## SrCaPd2O6 (Amm2, #38), uniaxial [010] strain of -2.4%
r²SCAN results
lattice parameter a: 7.517 Å
b-axis lattice constant: 3.064 Å
length of lattice vector c: 10.12 Å
crystal density: 6.221 g/cm³
average nearest-neighbor distance: 2.087 Å
shortest bond length from Pd to its first coordination sphere: 1.996 Å

## CSe2 (Cmce)
r2SCAN+rVV10 results
lattice parameter a: 6.529 Å
b-axis lattice constant: 5.773 Å
crystal density: 3.330 g/cm³
average nearest-neighbor distance: 1.694 Å
minimum C–neighbor distance d_min: 1.694 Å

## C2H3AgClN (P21/m), at 1.5 GPa
HSE06+D3 results
lattice parameter a: 3.781 Å
b-axis lattice constant: 6.181 Å
length of lattice vector c: 8.940 Å
crystal density: 2.957 g/cm³
average nearest-neighbor distance: 1.386 Å
shortest bond length from Ag to its first coordination sphere: 2.044 Å

## Ti2SnS3Se3 (P3m1, #156), uniaxial [1-100] strain of -0.5%
r2SCAN+rVV10 results
lattice parameter a: 3.557 Å
length of lattice vector c: 17.99 Å
crystal density: 4.597 g/cm³
average nearest-neighbor distance: 2.524 Å
shortest bond length from Se to its first coordination sphere: 2.551 Å
maximum distance from Se to its first-shell neighbors: 2.583 Å

## C32H30O8S2 (P-1, #2), at a pressure of 0.5 GPa
rVV10 results
lattice parameter a: 4.961 Å
b-axis lattice constant: 10.32 Å
length of lattice vector c: 13.26 Å
crystal density: 1.523 g/cm³
average nearest-neighbor distance: 1.164 Å
shortest bond length from C to its first coordination sphere: 1.086 Å
observed: C32H30O8S2 (P-1): a = 5.055, b = 10.551, c = 13.479 Å (single crystal, 100 K, single-crystal X-ray diffraction, on the paper's own axes)

## B19 VPt (Pmma, #51), uniaxial [100] strain of +2.4%
r²SCAN results
lattice parameter a: 4.487 Å
b-axis lattice constant: 2.674 Å
length of lattice vector c: 4.739 Å
crystal density: 14.37 g/cm³
average nearest-neighbor distance: 2.674 Å
shortest bond length from Pt to its first coordination sphere: 2.674 Å
observed: VPt (Pmma): a = 4.413, b = 2.693, c = 4.767 Å (X-ray powder diffraction, on the paper's own axes)

## Mg2Cd3ZnO6 (P2/m, #10)
r²SCAN results
lattice parameter a: 5.595 Å
b-axis lattice constant: 3.188 Å
length of lattice vector c: 8.008 Å
crystal density: 6.364 g/cm³
average nearest-neighbor distance: 2.106 Å
conventional unit cell angle β: 90.88 degrees

## NOF (P2_12_12_1, #19)
rVV10 results
remark: doubtful
lattice parameter a: 3.854 Å
b-axis lattice constant: 3.987 Å
length of lattice vector c: 10.55 Å